Calculated properties

## Bi2Sn4Se7 [C2/m]
hybrid DFT (HSE06) results
calculated band gap: 0.00 eV

## C13H15N3O8 [P-1]
hybrid DFT (HSE06) results
calculated band gap: 4.24 eV

## GaMnV4 [P4/mmm]
DFT (r2SCAN) results
calculated band gap: 0.00 eV

## rocksalt-derived Mg2N3Nb [C2/m]
hybrid DFT (HSE06) results
calculated band gap: 1.78 eV

## PSeTh [P4/nmm]
hybrid DFT (HSE06) results
calculated band gap: 0.00 eV

## Ra3Y2Cu2PtO10 [C2/m]
hybrid DFT (HSE06) results
calculated band gap: 3.33 eV

## GeLi3Sc3Se8 [R-3m]
hybrid DFT (HSE06) results
calculated band gap: 0.06 eV

## CaFe3Ge2 [P63/mmc]
hybrid DFT (HSE06) results
calculated band gap: 0.00 eV

## BaGdLiS3 [C2/m]
hybrid DFT (HSE06) results
calculated band gap: 2.58 eV

## AsBi3O7 [R3m]
hybrid DFT (HSE06) results
calculated band gap: 3.40 eV

## 51R-CSi
hybrid DFT (HSE06) results
calculated band gap: 2.93 eV
experiment: CSi (P63mc): band gap = 3.33 eV (optical)

## O14P4V3Zn [P21/c]
r2SCAN+U results
calculated band gap: 1.62 eV